PBEsol predicts that Au₈SeF₆ (space group R3̄, rhombohedral) (using the Au₈SF₆ cell parameters) (remark: without LO-TO splitting) has a top optical phonon of 355 cm⁻¹.
PBEsol predicts that Sn₂Ni₂ScLa (space group P3̄m1, trigonal) (3 GPa) (remark: without LO-TO splitting) has a top optical phonon of 240 cm⁻¹.
MACE-MPA-0+D3(BJ) (machine-learned potential) predicts that CCl₂F₂ (space group Fdd2, orthorhombic) (remark: doubtful: it relaxed to a cell whose proportions differ from the given one's by over 8%; without LO-TO splitting) has a top optical phonon of 997 cm⁻¹.
PBEsol gives NaLiSn2Cl6 (space group R3) (remark: without LO-TO splitting) a top optical phonon of 251 cm⁻¹.
PET-OMat-S (machine-learned potential) gives SnNi₂Ag (space group P4/mmm, tetragonal) (remark: without LO-TO splitting) a top optical phonon of 210 cm⁻¹.
PET-OMAD-S (machine-learned potential) gives Ga₂InSb₃ (space group P6₃mc, hexagonal) (remark: without LO-TO splitting) a top optical phonon of 209 cm⁻¹.
r2SCAN gives Cd₅MgS₂Te₄ (space group P3m1, trigonal) (6 GPa) (remark: without LO-TO splitting) a top optical phonon of 411 cm⁻¹.
r2SCAN gives In₂VNb₅ (space group I4/mmm, tetragonal) (remark: without LO-TO splitting) a top optical phonon of 244 cm⁻¹.
MACE-MPA-0 (machine-learned potential) gives MnScKCl₆ (space group P312, trigonal) (remark: doubtful: it relaxed to a cell whose proportions differ from the given one's by over 8%; without LO-TO splitting) a top optical phonon of 259 cm⁻¹.
EAM (force field) predicts that Pt3Au2 (space group P-3m1) (remark: without LO-TO splitting) has a top optical phonon of 135 cm⁻¹.
MACE-MPA-0 (machine-learned potential) gives NiAs-type NbS (space group P63/mmc) (remark: without LO-TO splitting) a top optical phonon of 382 cm⁻¹.
PBEsol gives AgIrTi₄ (space group P4/mmm, tetragonal) (2 GPa) (remark: without LO-TO splitting) a top optical phonon of 348 cm⁻¹.
PET-MAD-S 1.6 (machine-learned potential) predicts that AlPdMo₃Ti₃ (space group R3, rhombohedral) (remark: without LO-TO splitting) has a top optical phonon of 331 cm⁻¹.
rVV10 gives CO₂ (space group Pnma, orthorhombic) (3 GPa) (remark: without LO-TO splitting) a top optical phonon of 2335 cm⁻¹. As measured, CO2 (alpha-CO2 (cubic), Pa-3) has a highest zone-centre phonon of 2344 cm⁻¹ (film, 65 K, infrared transmission spectroscopy).
HSE06 predicts that PdPt₃ (space group I4/mmm, tetragonal) ((001) biaxial strain, ε = +1.5%) (remark: without LO-TO splitting) has a top optical phonon of 206 cm⁻¹.
HSE06 gives Y₃SbSe₂ (space group Immm, orthorhombic) (remark: without LO-TO splitting) a top optical phonon of 221 cm⁻¹.